Computed values

GGA-PBEsol run on Mn2Ga2Si [P-3m1], -2% biaxial strain in the (0001) plane finished: DOS near E_F (about ±0.2 eV) = 0.640 states/eV per atom, spin polarization around the Fermi energy = 21.97 %, max. atomic spin moment m_s = 1.688 μ_B, magnetocrystalline anisotropy energy E_MCA (positive favors an easy axis) = 0.138 meV atom⁻¹, magnetocrystalline anisotropy constant K (K > 0 for an easy axis) = 1.664 MJ/m³, orbital magnetic moment of the most magnetic element = 0.025 μ_B
r²SCAN run on tantalum (Ta) [Im-3m], shear strain of +1.12% between the [001] and [110] directions finished: DOS near E_F (about ±0.2 eV) = 1.282 states/eV per atom, average v_F = 6.116 10⁵ m/s, ΔE vs. the undeformed cell = 0.475 meV atom⁻¹, shear component of the stress tensor = 0.762 GPa
GAM run on AlPbZnZr [Pmmm], -0.8% (001) biaxial strain finished: DOS near E_F (about ±0.2 eV) = 0.443 states/eV per atom, ΔE vs. the undeformed cell = 1.215 meV atom⁻¹, half-trace of the in-plane stress tensor (compression negative) = -1.157 GPa
r²SCAN run on Ba2Cd2Sb2O [I4/mmm], on the lattice of Ba2Sr2Sb2O finished: DOS near E_F (about ±0.2 eV) = 0.271 states/eV per atom
TPSS run on ZnAuNi2 [I4/mmm], -2.25% (001) biaxial strain (remark: doubtful: the average over energy may be far from the value at the Fermi level itself, and can even change the other way) finished: DOS near E_F (about ±0.2 eV) = 0.875 states/eV per atom
vdW-DF run on FeLaSi3 [I4mm], under uniaxial strain of -4.5% in the [110] direction, other dimensions fixed finished: DOS near E_F (about ±0.2 eV) = 0.447 states/eV per atom
r²SCAN+rVV10 run on Ga4NiCo2Y [R-3m], uniaxial strain ∥ [0001]: -1% finished: DOS near E_F (about ±0.2 eV) = 0.520 states/eV per atom, ΔE vs. the undeformed cell = 0.709 meV atom⁻¹, applied uniaxial stress (σ > 0 for tension) = -1.560 GPa
r²SCAN run on WVGe4 [C2/m] finished: DOS near E_F (about ±0.2 eV) = 0.360 states/eV per atom
GGA-PBEsol run on Ga3SbAs4 [P3m1] finished: DOS near E_F (about ±0.2 eV) = 0.337 states/eV per atom
GGA-PBEsol run on ordered Sn0.5Si0.125Ge0.375 [Pmm2] finished: DOS near E_F (about ±0.2 eV) = 0.122 states/eV per atom
AM05 run on InGa2AlP2N2 [P2], +2% uniaxial strain along [010], other dimensions held finished: DOS near E_F (about ±0.2 eV) = 0.082 states/eV per atom
r²SCAN run on IrCo3Nb2 [R-3m] finished: DOS near E_F (about ±0.2 eV) = 1.472 states/eV per atom
r²SCAN run on AlMoV2 [P42/mmc], under uniaxial strain of -1.5% in the [110] direction, other dimensions fixed finished: DOS near E_F (about ±0.2 eV) = 1.304 states/eV per atom
r²SCAN run on PtPd2Co2 [I4mm], in the Co2Pd2Ni lattice finished: DOS near E_F (about ±0.2 eV) = 0.905 states/eV per atom, spin polarization around the Fermi energy = -61.76 %, max. atomic spin moment m_s = 2.052 μ_B, orbital magnetic moment of the most magnetic element = 0.079 μ_B
r²SCAN+SOC run on Hf3B4 [Immm] finished: DOS near E_F (about ±0.2 eV) = 0.300 states/eV per atom
TM run on Hf4N3 [R-3m], +3% biaxial strain in the (0001) plane finished: DOS near E_F (about ±0.2 eV) = 0.340 states/eV per atom
rSCAN run on W6PtRh [P4/mmm] finished: DOS near E_F (about ±0.2 eV) = 0.858 states/eV per atom
WC run on Ir6CrV [P4/mmm] finished: DOS near E_F (about ±0.2 eV) = 0.745 states/eV per atom, spin polarization around the Fermi energy = 37.28 %, max. atomic spin moment m_s = 1.585 μ_B
r²SCAN run on Au3Co [Pm-3m] (remark: not the ground state) finished: DOS near E_F (about ±0.2 eV) = 0.330 states/eV per atom, average v_F = 7.755 10⁵ m/s, max. atomic spin moment m_s = 2.063 μ_B
rev-vdW-DF2 run on HfWS4 [P-6m2] finished: DOS near E_F (about ±0.2 eV) = 0.219 states/eV per atom, G_VRH = 26.20 GPa, isotropic Young's modulus in the Voigt–Reuss–Hill (VRH) scheme = 67.13 GPa, elastic stiffness c11 = 175.9 GPa, elastic stiffness c12 = 68.76 GPa, elastic stiffness c13 = 8.78 GPa
LDA+SOC run on uranium trisilicide (USi3) [Pm-3m] finished: DOS near E_F (about ±0.2 eV) = 0.871 states/eV per atom, average v_F = 3.756 10⁵ m/s
TPSS run on fcc rhodium, -2% (110) biaxial strain finished: DOS near E_F (about ±0.2 eV) = 1.268 states/eV per atom, average v_F = 6.186 10⁵ m/s, ΔE vs. the undeformed cell = 21.82 meV atom⁻¹, half-trace of the in-plane stress tensor (compression negative) = -12.93 GPa
TASK run on AlFe2B2 MAB phase, shear strain of +3.6% between the [100] and [001] directions finished: DOS near E_F (about ±0.2 eV) = 0.222 states/eV per atom, spin polarization around the Fermi energy = -9.99 %, max. atomic spin moment m_s = 1.742 μ_B [experiment: unstrained AlFe2B2 (Cmmm): ordered moment = 1.3 μB (for Fe, 8 K, neutron powder diffraction)]
LDA run on NiPtIrSi3 [Pmm2], in the CoPtNiSi3 lattice finished: DOS near E_F (about ±0.2 eV) = 0.461 states/eV per atom